Computed values

Mg2Ga2S5 (P-3m1), 2D form, 2 layers by TASK -> harmonic mean of the directional hole effective masses 0.663 mₑ
(11-20) KZnP surface (P-6m2), 6.0 Å film by HSE06 -> calculated minimum vertical band gap 1.625 eV
CuGaSiSe4 (I-4), neutral Li interstitial defect, 35-atom cell, from the pure elements by vdW-DF-C09 (remark: doubtful: it includes the strain energy of another functional's geometry) -> formation enthalpy -0.33 eV
TeO3 (C2/m), 2D form, 2 layers by rVV10 (remark: doubtful) -> harmonic mean of the directional hole effective masses 8.374 mₑ
Sc6PTe3Se2 (C2/m), Y-for-Sc substitution (site 2 of 2), 1 in 18 by r2SCAN+SOC (remark: doubtful: it includes the strain energy of another functional's geometry) -> substitutional energy -0.30 eV
HfTa2Mn3, film, in (110) orientation,, about 9 Å thick, with Fe for the outermost Mn by r²SCAN (remark: doubtful) -> WF 4.57 eV
GeTiO4 (Pmmm) by HSE06 -> heat of formation -2.48 eV atom⁻¹
U4CoPt3Sn2 (Amm2) by rVV10 (remark: doubtful: the cell and its end members may not have kept one structure) -> enthalpy of mixing ΔH_mix from the P4/mbm end members U2Co2Sn and U2Pt2Sn 9.082 meV atom⁻¹
YGe (I41/amd), (001) surface, 16.0 Å film by r2SCAN+rVV10 (remark: doubtful: it includes the strain energy of another functional's geometry) -> surface formation energy 1.13 J/m²
Mn5FeNi4 (P4/m), neutral antisite Fe on the Mn sublattice (8-fold site), 30-atom cell by N12 -> total magnetic moment per cell 62.8 Bohr magnetons, maximum site-projected spin moment 3.447 Bohr magnetons
Ruddlesden–Popper Sr3Ti2O7 by HSE06 -> lattice parameter a 3.893 Å, c-axis lattice parameter 20.28 Å; vs measured: a = 3.902, c = 20.371 Å (powder, X-ray diffraction)
A15 Nb3Ga (Pm-3n) by HISS -> volume per atom 17.0 Å^3/atom; vs measured: volume = 17.21 Å³/atom (diffraction)
Zr3ON (R3c) by MACE-MPA-0 (machine-learned potential) -> volume per atom 14.7 Å^3/atom
FeAl6 (Cmcm), Pt-for-Fe substitution, 1 in 4 by HSE06 -> substitutional energy -2.20 eV
CoPt2 (Cmcm), (001) surface, 9.5 Å film by PBEsol+DMFT -> maximum PM-phase persistent d-shell moment 1.712 Bohr magnetons, max. d-shell μ_inst 1.949 Bohr magnetons, mass enhancement m*/m 3.584
Zn2Cr3GaSe8 (R-3m), neutral Zn vacancy, 28-atom cell by r2SCAN+rVV10 (remark: not the ground state; doubtful: the moment doesn't fit the electron count, so bands are partly filled on this k-mesh) -> total magnetic moment per cell 16.4 Bohr magnetons, maximum site-projected spin moment 3.010 Bohr magnetons
Ti5GeSi2 (Ama2), neutral vacant Ge site, 32-atom cell by HSE06 -> density of states within about 0.4 eV of the Fermi energy 0.509 states/eV per atom
WIr2Al, film, in (110) orientation,, about 10 Å thick, with Cu for the outermost Al by HSE06 -> density of states within about 0.2 eV of the Fermi energy 0.387 states/eV per atom
(101) CaV2Ga4 surface (I4/mmm), 4.0 Å film by PBEsol -> density of states within about 0.2 eV of the Fermi energy 0.955 states/eV per atom
LiGdO2 (Pnma) by HSE06 -> maximum site-projected spin moment 6.842 Bohr magnetons
(100) VW4Si3 surface (I4/mcm), 9.6 Å film by HSE06 (remark: doubtful: it includes the strain energy of another functional's geometry) -> surface formation energy 3.22 J/m²
CaGa2AsPO7 (R3) by r²SCAN -> volume per atom 15.0 Å^3/atom
Cd3Hg2S4Se (I-4m2), (100) surface, 4.2 Å film by LDA (remark: doubtful: it includes the strain energy of another functional's geometry) -> surface formation energy 0.37 J/m²
(010) LaSbP2 surface (Cm), 11.9 Å film by r²SCAN -> E_vac − E_CBM 4.24 eV